DFT results

According to PW91, the (100) surface of RbAuS [Cmcm] (9.9 Å film) has a calculated smallest direct gap of 1.892 eV.

According to DFT (PBE), the (10-10) surface of wurtzite BP [P63mc] (11.1 Å film) has a mean distance to the nearest neighbour of 1.921 Å, a distance between the film's outermost nuclei of 9.249 Å and a shortest distance between two atoms of 1.830 Å.

According to DFT (PBEsol), Ga3AlP2As2 [Cm, #8] has a lattice constant a of 13.04 Å, a lattice constant b of 3.929 Å, a lattice constant c of 6.800 Å, a density of 4.338 g/cm³, a mean distance to the nearest neighbour of 2.383 Å and a β of the conventional cell of 100.0 °.

At the hybrid DFT (HSE06) level, a two-dimensional structure of boron arsenide [P6_3/mmc, #194] (3 monolayers) shows a calculated smallest direct gap of 0.346 eV. When bulk BAs (F-43m) is measured, the smallest direct gap is 4.12 eV (298 K, ellipsometry).

At the DFT (r2SCAN) level, Sn2CSi9 [P3, #143] (remark: doubtful: it includes the strain energy of another functional's geometry) shows an energy of mixing from SnSi3 and CSi3 in the P3 structure of 27.91 meV/atom.

At the DFT-LDA level, substitutional Ge on the Si site (Ge_Si) in alpha-cristobalite silica (1 of 8 replaced) shows a lattice constant a of 4.942 Å, a lattice constant c of 6.864 Å, a mean distance from the doped site to its 4 nearest neighbours of 1.728 Å and a change in volume per atom of -0.892 %.

At the DFT (r2SCAN) level, a neutral vacant Hf site (Va_Hf) in Zr2HfSiO8 [Cmmm, #65] (supercell of 48 atoms) shows a net spin moment of the cell of 4 μB and a largest spin moment on one atom of 0.572 μB.

According to DFT (PBE), LaGa2 [P6/mmm, #191] has a density of states within about 0.2 eV of the Fermi level of 0.548 states/eV per atom and a mean Fermi velocity of 4.774 10⁵ m/s.

According to DFT (PBEsol), Be2Zn4Te2SSe3 [Cm, #8] has a formation energy of -0.55 eV per atom.

According to DFT (PBE), body-centered cubic tungsten has a density of states within about 0.2 eV of the Fermi level of 0.447 states/eV per atom and a mean Fermi velocity of 7.882 10⁵ m/s.

At the HSE06@PBE level, GaAl3As4 [Pm] shows a calculated widest gap near the Fermi level of 1.967 eV and a calculated gap between filled and empty levels of 1.967 eV. Measurements on Ga0.25Al0.75As (alloy, F-43m) find a band gap of 2.0 eV (300 K, indirect, Schottky barrier photoresponse).

According to PBE0@PBE, Ca2PI(11-20) surface [R-3m, #166] (slab thickness = 17.2 Å) has a calculated band gap of 3.01 eV.

At the optB88-vdW level, tetragonal tungsten disilicide(110) surface (slab thickness = 4.5 Å) (remark: doubtful: it includes the strain energy of another functional's geometry) shows a surface energy of 2.28 J/m².

According to DFT (PBE), P substituting for O (next to 1 Ga and 3 Sc) in ScInGa2O6 [P-3m1] (1 in 18) has a lattice constant a of 3.360 Å, a lattice constant c of 12.72 Å, a mean distance from the doped site to its 4 nearest neighbours of 2.537 Å and a change in volume per atom of 6.825 %.

According to DFT (PBEsol), MoPt2(001) surface [Immm, #71] (slab thickness = 12.4 Å) has a work function of 5.57 eV.

At the DFT (PBEsol) level, GaSbP6(11-20) surface [R3m, #160] (slab thickness = 14.5 Å) shows a surface energy of 0.43 J/m².

According to MACE-MPA-0 (machine-learned potential), Ca6AsNSb2 [Fm-3m, #225] has a volume of 27.2 Å³ per atom.

According to WC, Ruddlesden-Popper Ba2PbO4 [I4/mmm] has a calculated band gap of 1.28 eV. When it is measured, the band gap is 1.45 eV (powder, diffuse reflectance).

According to DFT (PBE), niobium(111) surface [Im-3m, #229] (slab thickness = 6.6 Å) has a calculated band gap of 0.00 eV. Measurements on bulk Nb (Im-3m) find a band gap of 0 eV (a metal, no gap).

According to DFT (PBE), substitutional Bi on the Si site (Bi_Si) (next to 6 Si, 1 Ti, 3 W and 2 Zr) in ZrW2TiSi4 [Pmm2, #25] (1 of 16 replaced) has a density of states within about 0.4 eV of the Fermi level of 0.582 states/eV per atom.

According to DFT (PBEsol), neutral In on the Sb site (In_Sb) in In2Al2As3Sb [R3m, #160] (supercell of 32 atoms) (remark: doubtful) has a net spin moment of the cell of 0.160 μB and a largest spin moment on one atom of 0.012 μB.

At the DFT (r2SCAN) level, substitutional Ta on the Nb site (Ta_Nb) in NbMoCo4 [F-43m, #216] (1 of 4 replaced) shows a density of states within about 0.4 eV of the Fermi level of 1.594 states/eV per atom.

According to DFT (PBEsol), pyrite-type osmium diselenide(001) surface (slab thickness = 11.9 Å) has a mean distance to the nearest neighbour of 2.414 Å, a distance between the film's outermost nuclei of 10.35 Å and a shortest distance between two atoms of 2.340 Å.

According to BLYP, Ru3Ga [P6_3/mmc, #194] (remark: doubtful: it includes the strain energy of another functional's geometry) has a formation energy of 0.15 eV per atom.

At the DFT (PBE) level, As substituting for Sb in Ga3SbS4 [I4/mmm] (1 in 4) shows a substitution energy of 0.26 eV.

According to DFT (PBE), GeSiO4(001) surface [P-42_1m, #113] (slab thickness = 11.1 Å) (remark: doubtful: it includes the strain energy of another functional's geometry) has a surface energy of 2.26 J/m².

At the DFT (PBEsol) level, substitutional Se on the Cl site (Se_Cl) in hexagonal lanthanum chloride (1 of 18 replaced) shows a net spin moment of the cell of 1 μB and a largest spin moment on one atom of 0.828 μB.

At the DFT (PBEsol) level, TaNbC2(11-20) surface [P-6m2, #187] (slab thickness = 5.5 Å) shows a mean distance to the nearest neighbour of 2.072 Å, a distance between the film's outermost nuclei of 4.108 Å and a shortest distance between two atoms of 2.028 Å.

According to DFT (r2SCAN), antifluorite potassium sulfide has a longitudinal speed of sound in a polycrystal of 4.289 km/s, a transverse speed of sound in a polycrystal of 2.326 km/s and an elastic Debye temperature of 238.8 K.

According to rev-vdW-DF2, substitutional La on the Zr site (La_Zr) in zirconium triselenide [P2_1/m, #11] (12.5% La substitution) has a density of states within about 0.4 eV of the Fermi level of 0.304 states/eV per atom.

At the PBE+D3(BJ) level, neutral S on the Mo site (S_Mo) (site 3 of 3) in WMo3S8 [Pmm2, #25] (supercell of 24 atoms) shows a mean outward shift of the defect site's first shell of neighbours of 0.017 Å and a largest shift of a host atom of 0.056 Å.

At the HSE06@PBE level, a two-dimensional structure of WMoS2Te2 [Cm, #8] (thickness 1 layer) shows an electron affinity of 3.44 eV.